Computed values

We ran r2SCAN+rVV10 on LaLuAl2O6 [I-42m] (+1% uniaxial deformation along [110]) (remark: doubtful) and found that its orientationally averaged effective hole mass (harmonic average) is 1.185 mₑ.
When 1T-titanium ditelluride [P-3m1] is calculated with rev-vdW-DF2, the theoretical bandgap is 0.00 eV. Measurements on it find a band gap of 0 eV (metallic, no gap).
When AlCo6InN2 [P4/mmm] (lattice fixed to that of ScCo6InN2) is calculated with DFT-PBEsol, the theoretical bandgap is 0.00 eV.
When LiMoP2O8 [P2_1/c] is calculated with DFT-PBEsol, the maximum local spin moment is 0.497 μ_B.
When Ti2Nb3WN6 [P3m1] is calculated with rev-vdW-DF2 (remark: doubtful: it includes the strain energy of another functional's geometry), the enthalpy of formation is -1.25 eV/atom.
When MnFe2CoNi8 [P4/mmm] (uniaxial [001] strain of -4.5%, laterally clamped) is calculated with DFT-PBE, the net magnetic moment μ is 1.29 μB per atom.
We ran DFT-PBE on cubic SrVO3 [Pm-3m] (-1% equibiaxial strain in (110)) (remark: doubtful) and found that its spin polarisation in the vicinity of the Fermi level is 15.27 % and its maximum local spin moment is 0.318 μ_B.
We ran HSE06@PBE on wurtzite cadmium sulphide and found that its theoretical direct band gap is 1.994 eV. In the lab, CdS (P63mc) shows a band gap of 2.5 eV (298 K).
We ran DFT-r2SCAN on Ta3NbC2 [P2_1/m] and found that its density is 13.13 g/cc, its average nearest-neighbor distance is 2.190 Å, its lattice constant a is 5.399 Å, its unit cell dimension b is 3.121 Å, its c lattice constant is 9.900 Å and its interaxial angle β in the conventional cell is 90.12 deg.
When LiBeBi [P6_3/mmc] is calculated with GW (G₀W₀@PBE), the theoretical bandgap is 1.21 eV.
When TaVS5 [I4mm] is calculated with DFT-PBEsol, the lattice constant a is 6.257 Å, the c lattice constant is 11.10 Å, the density is 2.997 g/cc, the average nearest-neighbor distance is 2.214 Å, the shortest Ta–neighbor distance in the first coordination shell is 2.247 Å and the longest Ta bond length in the first coordination shell is 2.338 Å.
We ran CHGNet 0.3.0 (machine-learned potential) on hcp zirconium and found that its bulk elastic modulus is 94 GPa. As measured, Zr (P63/mmc) has a bulk modulus of 94.5 GPa (adiabatic, ultrasonics).